1. RbReN$_{2}$F$_{2}$ [C2/c, No. 15]: PET-MAD-S 1.6 (machine-learned potential) G$_{Hill}$ 17.25 GPa, VRH Young's modulus 44.72 GPa, highest Gamma-point phonon wavenumber of the calculated cell 1066 1/cm
2. KCrSbAsS$_{7}$ [P1, No. 1]: PBEsol electron band mass 0.64 m0
3. WPSb [Cmc2$_{1}$, No. 36], (010) surface plane, d$_{slab}$ = 18.1 Å: PBEsol workfunction 4.73 eV
4. Ti$_{2}$NbCAs$_{2}$ [P3m1, No. 156], $\mathrm{Mn_{Ti}}$ (6-fold site), substitution level 1/8: PBE density of states within about 0.4 eV of the Fermi energy 0.573 states/eV per atom
5. InGa$_{2}$Sb$_{3}$ [I$\bar{4}$m2, No. 119], $\mathrm{Sn_{In}}$, substitution level 1/5: LDA lattice parameter along the a axis 4.387 angstrom, c-axis length 18.72 angstrom, avg. dopant–NN distance (4 neighbors) 2.810 angstrom, ΔV/V (per-atom volumes) 1.045 %
6. sulvanite-type copper niobium sulfide, neutral $\mathrm{Va_{Nb}}$, vs. pure elements, 32 atoms/cell: r²SCAN energy of formation 6.22 eV
7. orthorhombic iron ditelluride, (010) surface plane, d$_{slab}$ = 18.5 Å: WC (remark: doubtful) calculated E$_{g}$ 0.00 eV [expt.: bulk FeTe2 (marcasite, Pnnm): band gap 0.92 eV (polycrystal, thermal gap, from data above 600 K)]
8. LaCuAl$_{3}$ [I4mm, No. 107], (100) surface plane, d$_{slab}$ = 4.3 Å: r²SCAN density of states within about 0.2 eV of the Fermi energy 0.611 states/eV per atom
9. SnSSe [P3m1, No. 156], two-dimensional (2D) nanosheet, thickness of 5 layers: LDA (remark: doubtful) electron affinity χ 5.81 eV
10. Al$_{6}$C$_{3}$N$_{2}$ [R$\bar{3}$m, No. 166], neutral $\mathrm{Va_{Al}}$ (next to 1 C and 3 N), vs. pure elements, 33 atoms/cell: PBE+D3(BJ) (remark: doubtful: it includes the strain energy of another functional's geometry) energy of formation 5.73 eV
11. TiTaAl$_{6}$ [Cmmm, No. 65]: rSCAN density of states within about 0.4 eV of the Fermi energy 0.290 states/eV per atom
12. ThO2 [Fm-3m], N substituting for O, 1 in 16: r²SCAN ΔE$_{sub}$ 6.08 eV
13. tungsten dioxydifluoride [Cmcm, No. 63], two-dimensional (2D) nanosheet, 1L: rev-vdW-DF2 formation enthalpy -2.48 eV per atom
14. Co3Ni3Sb2 [P4mm]: PET-OMat-S (machine-learned potential) C44 97.91 GPa
15. MnFeCo [Fmm2, No. 42], (100) surface plane, d$_{slab}$ = 5.5 Å: PBEsol (remark: doubtful) specific surface energy 2.73 J/m^2
16. lonsdaleite germanium, (10$\bar{1}$0) surface plane, d$_{slab}$ = 13.8 Å, hydrogen termination: PBEsol calculated minimum direct energy gap 0.496 eV
17. B20 AlPt [P2$_{1}$3, No. 198]: r²SCAN lattice parameter along the a axis 4.878 angstrom [expt.: a = 4.864 Å (cubic chiral B20 (FeSi type), 300 K, powder XRD)]
18. TiNbCN [R3m, No. 160], neutral $\mathrm{Va_{C}}$, cell size N$_{atoms}$ = 28: PBEsol density of states within about 0.4 eV of the Fermi energy 0.380 states/eV per atom
19. CuGaSTe [Pm, No. 6], two-dimensional (2D) nanosheet, 1L: LDA (remark: doubtful: it includes the strain energy of another functional's geometry) formation enthalpy -0.12 eV per atom
20. bismuth oxyselenide [I4/mmm, No. 139], neutral $\mathrm{Va_{Se}}$, vs. pure elements, 25 atoms/cell: PBE energy of formation 2.52 eV
21. SnS [Pnma], (010) surface, 10.0 Å film: PBEsol IP 4.99 eV [expt.: SnS (Pnma): ionisation energy 4.71 eV (single crystal, 300 K, XPS)]
22. Nb2C, (10-10) film, about 11 Å thick, with Ti for the outermost Nb: PBE workfunction 3.08 eV
23. YSc$_{2}$In$_{3}$N$_{6}$ [Cm, No. 8], neutral $\mathrm{Va_{In}}$ (site 2 of 3), cell size N$_{atoms}$ = 24: PBE (remark: doubtful: the moment doesn't fit the electron count, so bands are partly filled on this k-mesh) calculated largest spacing between adjacent energy levels near the Fermi level 1.369 eV, calculated energy gap between occupied and unoccupied states 0.000 eV
24. AuGaAl [I$\bar{4}$m2, No. 119], $\mathrm{Ag_{Au}}$, 12.5% Ag-doped, under +4.5% (001) epitaxial strain: SCAN density of states within about 0.4 eV of the Fermi energy 0.278 states/eV per atom
25. LaIrNiAs$_{2}$ [P4/nmm, No. 129]: MACE-MPA-0 (machine-learned potential) lowest Γ-point phonon frequency excluding acoustic modes (imaginary reported as negative) -48.36 1/cm
26. In$_{3}$N$_{2}$As [Imm2, No. 44], (100) surface plane, d$_{slab}$ = 3.7 Å: PBEsol electron affinity χ 3.84 eV
27. ZnHgCd$_{2}$Te$_{4}$ [C2, No. 5]: PBEsol+D3(BJ) (remark: doubtful: it includes the strain energy of another functional's geometry) ΔH$_{mix}$ relative to ZnCdTe$_{2}$ (I$\bar{4}$2d) and HgCdTe$_{2}$ (I$\bar{4}$2d) 1.084 meV atom⁻¹
28. diantimony trisulfide, two-dimensional (2D) nanosheet: PBEsol electron affinity χ 4.76 eV
29. orthorhombic La₂OSSe [Pmn2₁, orthorhombic]: PBEsol formation enthalpy -2.67 eV per atom
30. AlGaN$_{2}$ [Pca2$_{1}$, No. 29], (100) surface plane, d$_{slab}$ = 11.0 Å: PBE electron affinity χ 3.59 eV
31. Cd2SSe [R3m], (11-20) surface, 8.4 Å film: rev-vdW-DF2 IP 5.96 eV
32. GeSiO$_{4}$ [P2$_{1}$/c, No. 14], (001) surface plane, d$_{slab}$ = 7.0 Å: PBEsol+D3 electron affinity χ 4.24 eV